- WMnNi<sub>2</sub> (I4/mmm, tetragonal): DFT (PBEsol) polycrystalline longitudinal elastic wave velocity v<sub>l</sub> 5.678 km s⁻¹, shear sound speed (polycrystalline) 2.993 km s⁻¹, Θ<sub>D</sub> (elastic) 438.5 K
- Ni<sub>2</sub>SiO<sub>4</sub> (Fd-3m, cubic): MACE-MPA-0 (machine-learned potential) polycrystalline longitudinal elastic wave velocity v<sub>l</sub> 8.796 km s⁻¹, shear sound speed (polycrystalline) 4.664 km s⁻¹, Θ<sub>D</sub> (elastic) 729.4 K [lab value: longitudinal speed of sound 8.21 km/s (spinel, polycrystal, sample density 5.12 g/cm3), transverse speed of sound 4.5 km/s (spinel, polycrystal, sample density 5.12 g/cm3), Debye temperature 708 K (single crystal, from elastic constants, mean sound speed from measured single-crystal elastic constants)]
- Zr<sub>3</sub>Ti<sub>3</sub>CoSeS (P-6, hexagonal): HSE06 hybrid DFT polycrystalline longitudinal elastic wave velocity v<sub>l</sub> 6.379 km s⁻¹, shear sound speed (polycrystalline) 3.679 km s⁻¹, Θ<sub>D</sub> (elastic) 477.6 K
- TaV<sub>5</sub>Si<sub>2</sub> (P-4m2, tetragonal): DFT (PBEsol) polycrystalline longitudinal elastic wave velocity v<sub>l</sub> 6.142 km s⁻¹, shear sound speed (polycrystalline) 2.869 km s⁻¹, Θ<sub>D</sub> (elastic) 406.5 K
- LaY2Ga6 (R-3m): DFT (PBEsol) polycrystalline longitudinal elastic wave velocity v<sub>l</sub> 4.941 km s⁻¹, shear sound speed (polycrystalline) 3.006 km s⁻¹, Θ<sub>D</sub> (elastic) 357.3 K
- In<sub>3</sub>AlP<sub>2</sub>SbAs (Cm, monoclinic): DFT (PBEsol) polycrystalline longitudinal elastic wave velocity v<sub>l</sub> 4.504 km s⁻¹, shear sound speed (polycrystalline) 2.441 km s⁻¹, Θ<sub>D</sub> (elastic) 270.9 K
- MgTaRuIr (F-43m): PET-OMAD-S (machine-learned potential) polycrystalline longitudinal elastic wave velocity v<sub>l</sub> 5.157 km s⁻¹, shear sound speed (polycrystalline) 2.844 km s⁻¹, Θ<sub>D</sub> (elastic) 383.2 K
- spinel TiS<sub>2</sub>: MACE-MPA-0 (machine-learned potential) polycrystalline longitudinal elastic wave velocity v<sub>l</sub> 4.960 km s⁻¹, shear sound speed (polycrystalline) 2.800 km s⁻¹, Θ<sub>D</sub> (elastic) 341.3 K [lab value: TiS2 (P-3m1): Debye temperature 234 K (powder, calorimetric, from T^3 term, counting one atom per formula unit, low-temperature heat capacity)]
- Sc5GeSe3S2 (Cm): DFT (PBEsol) polycrystalline longitudinal elastic wave velocity v<sub>l</sub> 5.744 km s⁻¹, shear sound speed (polycrystalline) 3.428 km s⁻¹, Θ<sub>D</sub> (elastic) 413.7 K
- Ca<sub>2</sub>Pt<sub>2</sub>SiGe (P2<sub>1</sub>, monoclinic): DFT (PBEsol) polycrystalline longitudinal elastic wave velocity v<sub>l</sub> 3.745 km s⁻¹, shear sound speed (polycrystalline) 1.373 km s⁻¹, Θ<sub>D</sub> (elastic) 166.8 K
- InGaAl2P2SbAs (Cm): DFT (PBEsol) polycrystalline longitudinal elastic wave velocity v<sub>l</sub> 5.050 km s⁻¹, shear sound speed (polycrystalline) 2.760 km s⁻¹, Θ<sub>D</sub> (elastic) 317.1 K
- Ba<sub>2</sub>ScTiO<sub>6</sub> (Fm-3m, cubic): MACE-MPA-0 (machine-learned potential) polycrystalline longitudinal elastic wave velocity v<sub>l</sub> 6.425 km s⁻¹, shear sound speed (polycrystalline) 3.483 km s⁻¹, Θ<sub>D</sub> (elastic) 480.8 K
- V<sub>2</sub>Ti<sub>2</sub>O<sub>7</sub> (C2/m, monoclinic): DFT (PBEsol) polycrystalline longitudinal elastic wave velocity v<sub>l</sub> 7.122 km s⁻¹, shear sound speed (polycrystalline) 3.469 km s⁻¹, Θ<sub>D</sub> (elastic) 508.2 K
- cubic SrSnO<sub>3</sub>: MACE-MPA-0+D3(BJ) (machine-learned potential) polycrystalline longitudinal elastic wave velocity v<sub>l</sub> 6.555 km s⁻¹, shear sound speed (polycrystalline) 3.790 km s⁻¹, Θ<sub>D</sub> (elastic) 524.5 K
- Sn<sub>6</sub>Si<sub>3</sub>Ge (Imm2, orthorhombic): PET-OMAD-S (machine-learned potential) polycrystalline longitudinal elastic wave velocity v<sub>l</sub> 3.982 km s⁻¹, shear sound speed (polycrystalline) 2.049 km s⁻¹, Θ<sub>D</sub> (elastic) 223.6 K
- In<sub>2</sub>AlGa<sub>5</sub>P<sub>6</sub>Sb<sub>2</sub> (Pm, monoclinic): PET-OMAD-S (machine-learned potential) polycrystalline longitudinal elastic wave velocity v<sub>l</sub> 4.869 km s⁻¹, shear sound speed (polycrystalline) 2.665 km s⁻¹, Θ<sub>D</sub> (elastic) 309.0 K
- TaNbMo10 (C2/m): DFT (PBEsol) polycrystalline longitudinal elastic wave velocity v<sub>l</sub> 6.279 km s⁻¹, shear sound speed (polycrystalline) 3.342 km s⁻¹, Θ<sub>D</sub> (elastic) 444.5 K
- Sr<sub>2</sub>NH (Fd-3m, cubic): r2SCAN meta-GGA polycrystalline longitudinal elastic wave velocity v<sub>l</sub> 4.806 km s⁻¹, shear sound speed (polycrystalline) 2.928 km s⁻¹, Θ<sub>D</sub> (elastic) 356.2 K
- FrCsTeCl6 (F-43m): DFT (PBEsol) polycrystalline longitudinal elastic wave velocity v<sub>l</sub> 2.186 km s⁻¹, shear sound speed (polycrystalline) 1.230 km s⁻¹, Θ<sub>D</sub> (elastic) 128.3 K
- Ru<sub>2</sub>CoCu (P-6m2, hexagonal): DFT (PBEsol) polycrystalline longitudinal elastic wave velocity v<sub>l</sub> 6.060 km s⁻¹, shear sound speed (polycrystalline) 3.131 km s⁻¹, Θ<sub>D</sub> (elastic) 452.6 K
- Si<sub>2</sub>GeC<sub>2</sub> (Cm, monoclinic): PET-OMat-S (machine-learned potential) polycrystalline longitudinal elastic wave velocity v<sub>l</sub> 8.811 km s⁻¹, shear sound speed (polycrystalline) 5.429 km s⁻¹, Θ<sub>D</sub> (elastic) 768.4 K
- Co2Ni8Zn (C2/m): DFT (PBEsol) polycrystalline longitudinal elastic wave velocity v<sub>l</sub> 6.202 km s⁻¹, shear sound speed (polycrystalline) 3.342 km s⁻¹, Θ<sub>D</sub> (elastic) 506.1 K
- TiV<sub>3</sub>Ru<sub>8</sub>Ni<sub>4</sub> (I4/mmm, tetragonal): DFT (PBEsol) polycrystalline longitudinal elastic wave velocity v<sub>l</sub> 6.677 km s⁻¹, shear sound speed (polycrystalline) 3.638 km s⁻¹, Θ<sub>D</sub> (elastic) 520.0 K
- Al<sub>3</sub>In<sub>9</sub>P<sub>2</sub>Sb<sub>10</sub> (Cm, monoclinic): MACE-MPA-0+D3(BJ) (machine-learned potential) polycrystalline longitudinal elastic wave velocity v<sub>l</sub> 3.818 km s⁻¹, shear sound speed (polycrystalline) 1.913 km s⁻¹, Θ<sub>D</sub> (elastic) 202.6 K